Simulation summary

LaPd (Pnma) | rVV10 | E_form -0.8 eV atom⁻¹ [experiment: LaPd (Cmcm): formation enthalpy = -150 kJ/mol (298 K, high temperature calorimetry)]
zinc-blende mercury(II) sulfide | DFT (r2SCAN) | volume per atom 26 Å³/atom [experiment: volume = 25.05 Å³/atom (diffraction)]
TaIrCo4 (F-43m), (001) biaxial strain, ε_∥ = +1.5%, ε_⊥ = 0 | DFT (PBEsol) | net magnetization 0.9 Bohr magnetons per atom
RePt2SSe5 (P3m1) | r2SCAN+rVV10 | near-Fermi-level density of states (DOS, window half-width ≈ 0.2 eV) 0.282 states/eV per atom | spin polarisation of the electronic states near the Fermi level -3.55 % | largest local magnetic moment (spin contribution) 1.957 μB
Y6PdIn2 (P-62m) | DFT (PBEsol) | E_form -0.5 eV atom⁻¹
carborundum (P3m1), (11-20) biaxial strain, ε = +1% | r2SCAN50 | theoretical electronic band gap 5.1 eV [experiment: unstrained SiC (6H, P63mc): band gap = 3.02 eV (indirect)]
CsAgC2 (P42/mmc) | DFT (PBEsol) | second-order elastic constant C33 13.10 GPa | second-order elastic constant C44 2.07 GPa | Poisson's ratio (Voigt–Reuss–Hill average) 0.306
Y4SeTe2 (R-3m) | hybrid DFT (HSE06) | E_form -1.4 eV atom⁻¹